Computed values

[PBEsol] Sr4Sb2O [No. 107], -1% uniaxial strain along [001]: length of lattice vector a = 4.930 Å, lattice parameter c = 17.02 Å, theoretical density = 4.896 g cm⁻³, mean nearest-neighbour (NN) spacing = 2.818 Å, shortest center-to-vertex distance in the O coordination polyhedron = 2.467 Å, mean ε_trans = 0.233 %
[r2SCAN] Al2CS [No. 115], at 1.5 GPa: length of lattice vector a = 3.427 Å, lattice parameter c = 5.103 Å, theoretical density = 2.716 g cm⁻³, mean nearest-neighbour (NN) spacing = 2.058 Å, shortest center-to-vertex distance in the C coordination polyhedron = 1.966 Å, longest C–X distance (X = first-shell neighbor) = 1.966 Å
[r2SCAN] alpha′-Ag3In [Pm-3m], +0.5% uniaxial strain along [111] (remark: doubtful: the k-mesh, or the interpolation on it, may be too coarse): length of lattice vector a = 4.189 Å, theoretical density = 9.903 g cm⁻³, mean nearest-neighbour (NN) spacing = 2.955 Å, shortest center-to-vertex distance in the Ag coordination polyhedron = 2.955 Å, longest Ag–X distance (X = first-shell neighbor) = 2.969 Å, mean ε_trans = -0.222 % [expt.: unstrained Ag3In (Pm-3m): a = 4.144 Å (diffraction)]
[r2SCAN] Ba3SeTe2 [No. 71]: length of lattice vector a = 4.883 Å, unit-cell parameter b = 6.946 Å, lattice parameter c = 14.71 Å, theoretical density = 4.969 g cm⁻³, mean nearest-neighbour (NN) spacing = 3.418 Å, mean interatomic distance between barium and its 6 nearest neighbouring atoms = 3.465 Å